First-principles data

ordered Cd0.2Hg0.8Te (space group C2, monoclinic) by r2SCAN → a-axis length 6.574 Å, cell length b 32.79 Å, c 10.40 Å
CoCl2 (space group I-42d, tetragonal), Bi dopant on a Co site (BiCo), site fraction 1/10 by MACE-MPA-0 (machine-learned potential) → substitutional energy -0.42 eV
Mg2CdZn3O6 (space group R3, rhombohedral) by PBEsol → VRH shear modulus G 36.89 GPa, isotropic Young's modulus in the Voigt–Reuss–Hill (VRH) scheme 100.8 GPa, highest Γ-point phonon frequency of the simulation cell 578.9 cm⁻¹, MgZnO2–CdZnO2 mixing energy (P3m1 endmembers as reference) -5.077 meV/atom, polycrystalline Poisson's ratio ν (Hill average) 0.367, polycrystalline longitudinal sound velocity 5.899 km s⁻¹
InSb3Se3Te3 (space group Cm, monoclinic) by HSEsol → computed Eg (direct) 0.642 eV
ordered SnS1.5Se0.5 (space group Pm, monoclinic), 2D slab, 4 layers thick by HSE06 → computed Eg (direct) 1.600 eV
K2Mg3Ga3 (space group R3m), neutral Mg-on-Ga antisite (next to 4 Ga and 4 K), 32-atom cell, from the pure elements by r2SCAN (remark: doubtful: it includes the strain energy of another functional's geometry) → ΔEf -0.10 eV
ordered Mg0.5Zn0.5Se (space group P3m1, trigonal), As dopant on a Se site (AsSe) (next to 1 Mg and 3 Zn), site fraction 1/18 by HSE06 → computed max. energy gap near EF 1.888 eV, computed energy gap between occupied and unoccupied states 0.430 eV, net spin magnetisation per cell 1 μB, largest on-site spin moment 0.243 μB
(001)-oriented orthorhombic SrZrO3 surface (space group Pnma, orthorhombic), 5.8 Å thin film by PET-MAD-S 1.6 (machine-learned potential) → surface formation energy 1.25 J m-2
InAlS3 (space group R3c, rhombohedral) by PBE+D3 (remark: doubtful: it includes the strain energy of another functional's geometry) → ΔHf -0.86 eV/atom
Sn2Si3GeN8 (space group Pm), neutral Sn interstitial, 28-atom cell by r2SCAN (remark: doubtful: the result may have an error that comes from the set-up or the analysis) → displacement d_max of the most displaced host atom 2.499 Å
Y4Ta2Nb2O15N (space group P1, triclinic) by r2SCAN → largest on-site spin moment 0.572 μB
ordered PbTe0.25Se0.75 (space group Pm-3m, cubic), neutral Cu in an interstitial position (Cu(i)), supercell size: 32 atoms, reference: pure elements by LDA (remark: doubtful: it includes the strain energy of another functional's geometry) → ΔEf 1.16 eV
ordered Cd0.5Zn0.5O (space group P3m1, trigonal) by HSE06+D3(BJ) → computed band gap Eg 1.49 eV
MgAl (space group P2/m, monoclinic), Li dopant on a Mg site (LiMg) (13-fold site), dopant: Li, 16.7% by PBE → density of electronic states g(E) within roughly 0.4 eV on either side of the Fermi level 0.385 states/eV per atom
B1 InN by PET-MAD-S 1.6 (machine-learned potential) → mean atomic volume 12.6 Å³/atom; vs measured: InN (P63mc): volume = 15.39 Å³/atom (diffraction)
(100)-oriented Al3P2As surface (space group Imm2, orthorhombic), 3.9 Å thin film by HSE06@PBE → computed Eg (direct) 3.156 eV
Mg14ZnAl (space group Amm2), neutral Mg vacancy (site 3 of 7), 32-atom cell, from the pure elements by PBE (remark: doubtful) → ΔEf 0.70 eV
ScNbGa2, (110) film, about 8 Å thick by PBEsol → a-axis length 4.085 Å, cell length b 8.082 Å, mean NN distance 2.806 Å, thickness excluding van der Waals radii 6.503 Å
(010)-oriented TiNbMo2 surface (space group Imm2, orthorhombic), 6.6 Å thin film by LDA → workfunction 4.41 eV
LiZn3SbO6 (space group R-3c) by PBEsol → a-axis length 9.137 Å, c 10.62 Å
(110)-oriented ZrSnS4 surface (space group Imma, orthorhombic), 5.1 Å thin film by PBEsol → computed band gap Eg 0.94 eV
TaNbTiN3 (space group P3, trigonal), neutral Ta vacancy (VTa), supercell size: 36 atoms, reference: pure elements by PET-OMAD-S (machine-learned potential) → ΔEf 5.38 eV
PbO (space group Pmn2_1, orthorhombic), 2D slab, 2 layers thick by PBE+D3(BJ) → energy of cleavage 0.42 J m-2
Ti2FeCo (space group P4/mmm, tetragonal) by r2SCAN (remark: doubtful: it includes the strain energy of another functional's geometry) → TiFe–TiCo mixing energy (Pm-3m endmembers as reference) 4.650 meV/atom